Computed values

At the DFT (LDA) level, CoAgAl₂(110) (space group P4/mmm, No. 123) (8.1 Å film) shows a net magnetic moment μ of 0.00 μ_B/atom.

According to DFT-PBE, a (0001) slab of gadolinium chloride (GdCl₃) (space group P6₃/m, No. 176) (8.1 Å film) has a net magnetic moment μ of 1.75 μ_B/atom.

At the DFT-PBEsol level, L10 NiPt(110) (space group P4/mmm, No. 123) (17.1 Å film) (remark: doubtful) shows a net magnetic moment μ of 0.56 μ_B/atom.

According to DFT-r2SCAN, the (110) surface of Fe3Co2Pt (space group P4/mmm) (5.9 Å film) has a net magnetic moment μ of 2.21 μ_B/atom.

At the DFT-PBEsol level, a (0001)-oriented film of cerium(III) oxide (Ce₂O₃) (about 12 Å thick) shows a net magnetic moment μ of 0.40 μ_B/atom.

At the DFT-r2SCAN level, ordered MnSi₀.₅Ge₀.₅ (space group P2₁, No. 4) shows a net magnetic moment μ of 1.03 μ_B/atom. Experiment gives MnSi0.5Ge0.5 (alloy, B20 cubic chiral, P213) a saturation moment per atom of 0.5 μB (high-field magnetization).

At the DFT-PBEsol level, MoMn(010) (space group Cmmm, No. 65) (12.7 Å film) shows a net magnetic moment μ of 0.66 μ_B/atom.

At the r2SCAN+D3(BJ) level, alpha-copper metavanadate shows a net magnetic moment μ of 0.11 μ_B/atom.

At the WC level, FeNi₃ (space group Fm3̄m, No. 225) shows a net magnetic moment μ of 1.08 μ_B/atom. In experiments on Fe0.25Ni0.75 (Pm-3m), the saturation moment per atom is 1.22 μB (single crystal, 300 K, atomically ordered, volume magnetization).

At the DFT-PBE level, a (110)-oriented film of cobalt aluminide (CoAl) (about 8 Å thick, with Pt for the outermost Al) shows a net magnetic moment μ of 0.80 μ_B/atom.

At the DFT-r2SCAN level, the (010) surface of Ru4CoNiAl6 (space group Cmmm) (18.5 Å film) shows a net magnetic moment μ of 0.06 μ_B/atom.

According to DFT-PBE, NiAs-type CrSb (space group P63/mmc) has a net magnetic moment μ of 1.40 μ_B/atom.